Computed values

Compound  Space group  System  Method  Volume [Å³/atom]  experiment
orthorhombic HgBe₃S₂Se₂  #25  biaxial ε∥ = -1.6%, (001) plane  GGA-PBEsol  17.6  -
orthorhombic InGa₄As₂Sb₃  #44  biaxial ε∥ = +1%, (001) plane  HSE  27.9  -
tetragonal SrCa₂LaRu  #123  -  vdW-DF  36.9  -
trigonal MoVRuC  #164  -  optB86b-vdW  12.1  -
tetragonal WPd₂Ag  #123  biaxial ε∥ = -0.75%, (001) plane  HSE  15.4  -
cubic HfMoV₄  #216  -  r2SCAN+D3(BJ)-ATM  14.9  -
monoclinic RhCu₅  #10  -  r2SCAN+D3(BJ)-ATM  11.8  -
cubic Au₆MgAl  #225  -  WC  17.0  -
Sc9Hf2Zr  Immm  -0.75% uniaxial strain along [010]  SevenNet-0 (machine-learned potential)  23.6  -
tetragonal InMnP  #129  -  HSE  15.2  -
Pb2Zn3S3Te2  R3m  -  r²SCAN  28.3  -
Lu2CuAl3  P3m1  -  r²SCAN  19.2  -
orthorhombic Mg₃HgS₄  #65  -  DFT-LDA  18.1  -
orthorhombic MgIn₂O₄  #63  -  r2SCAN0  11.4  -
tetragonal MgSe  #136  biaxial ε∥ = +1.6%, (100) plane  GAM  28.8  -
orthorhombic SiSn  #51  biaxial ε∥ = +1.2%, (001) plane  GFN1-xTB (tight binding)  27.1  -
tetragonal HgHf₂Ti  #123  -  r²SCAN  20.3  -
YHOSe  P21/m  -3% biaxial strain in the (001) plane  r²SCAN  16.2  -
orthorhombic Ti₂VSi₂Ge  #65  -  MACE-MPA-0 (machine-learned potential)  14.6  -
monoclinic GeSi₄  #12  -  DFT-LDA  20.0  -
monoclinic Na₄H₄TeS₃  #8  -  BLYP+D3  18.8  -
hexagonal Al₂InP₃  #182  biaxial ε∥ = -3.6%, (10-10) plane  PET-OMAD-S (machine-learned potential)  17.0  -
trigonal YScCu₂Ge₂  #156  -  r²SCAN  17.6  -
trigonal Mg₂HgZn₃O₆  #156  -  HSE  12.7  -
orthorhombic Mg₂GaPN₄  #31  biaxial ε∥ = -1.6%, (001) plane  PET-OMat-S (machine-learned potential)  11.0  -
NaAgLiSb  P63mc  -  GGA-PBEsol  21.3  -
Ga3AlSb2PN  Pm  -  GGA-PBEsol  20.6  -
Ir7In  Fm-3m  -  HSE  14.5  -
tetragonal BiNbO₄  #141  -  r²SCAN  15.7  BiNbO4 (P-1): volume = 13.55 Å³/atom (diffraction)
monoclinic SnHf₂SiO₈  #12  -  GGA-PBEsol  11.2  -
PtAuAl4  P4/mmm  -  optB88-vdW  18.1  -
tetragonal TaAsO₅  #129  -1.2% [110] uniaxial strain  r²SCAN  12.7  -